Simulation summary

| Crystal | Symmetry | System | Functional | Result | experimental value |
|---|---|---|---|---|---|
| IrCo4 | I4/m | - | r2SCAN | calculated band gap E_g 0.0 eV | - |
| SiGe | Imm2 | (001) plane strained biaxially by -2.4%, remaining dimensions unchanged | r2SCAN | elastic strain energy 16.93 meV/atom; avg. in-plane stress (+ = tension) -5.125 GPa | - |
| La3ZnIn2 | P4/mmm | +2.25% equibiaxial strain in (001) | PET-MAD-S 1.6 (machine-learned potential) | softest optical mode frequency at q = 0 (negative if unstable) 46.69 cm⁻¹ | - |
| diplatinum silicide (Pt2Si) | I4/mmm | uniaxial strain ε = -2% along [001] | PBEsol | electrical resistivity at 300 K 5 uOhm cm | Pt2Si (I4/mmm): resistivity = 35.2 μΩ cm (film, 295 K, four-point probe) |